DFT results

* beta-cesium tin bromide, +3% biaxial strain in the (001) plane, other dimensions held: revTPSS calculated smallest direct gap 0.945 eV
* SnPtS4 (space group P-4m2, tetragonal), +1% uniaxial strain along [001]: LDA calculated smallest direct gap 1.486 eV
* In3GaN4 (space group R-3m, rhombohedral), at 5 GPa: SCAN0 calculated smallest direct gap 2.680 eV
* HfSn4Se10 (space group P-3m1): r²SCAN+D3(BJ) calculated smallest direct gap 1.246 eV
* BaZrO3 (space group R-3), on the lattice of SrZrO3: HSE06 calculated smallest direct gap 6.098 eV, shear modulus (Hill average) 48.13 GPa, Young's modulus (Hill average) 129.0 GPa, elastic constant C11 251.7 GPa, elastic constant C12 142.0 GPa, elastic constant C13 87.52 GPa; vs observed: unstrained BaZrO3 (Pm-3m): shear modulus 97.2 GPa (polycrystal, 96% dense, 298 K), Young's modulus 240.5 GPa (polycrystal, 96% dense, 298 K); unstrained BaZrO3 (cubic perovskite, Pm-3m): smallest direct gap 4.86 eV (UV-visible transmittance)
* SrPb5Se6 (space group C2/m): HSE12 calculated smallest direct gap 1.587 eV
* NaNCO (space group Pm): evGW0@r²SCAN calculated smallest direct gap 8.631 eV, median energy of the optical transitions 11.36 eV
* β-silver orthovanadate: HSE06 calculated smallest direct gap 2.450 eV
* InAlPAs (space group P3m1, trigonal): SCAN+rVV10 calculated smallest direct gap 1.250 eV
* CsCdCoH6 (space group P312, trigonal): HSE06 calculated smallest direct gap 4.020 eV, hole mass (harmonic mean over directions) 0.745 m_e
* MgCdZn4Se6 (space group P3m1, trigonal), -2.25% uniaxial strain along [1-100]: r²SCANh calculated smallest direct gap 1.982 eV
* ZnY2SnN4 (space group I-42m, tetragonal): HSE06 calculated smallest direct gap 2.673 eV, hole mass (harmonic mean over directions) 1.053 m_e
* silicon monoselenide (space group Imma, orthorhombic): QSGW calculated smallest direct gap 1.401 eV
* C14H9I (space group Pnma, orthorhombic): DD-RSH-CAM calculated smallest direct gap 4.264 eV
* Zn2Ge3O8 (space group C2/m, monoclinic): mBJ calculated smallest direct gap 4.223 eV
* cubic lanthanum aluminate (space group Pm-3m, cubic): GW (G₀W₀@PBE) calculated smallest direct gap 4.958 eV; vs observed: LaAlO3 (perovskite, R-3c): band gap 5.6 eV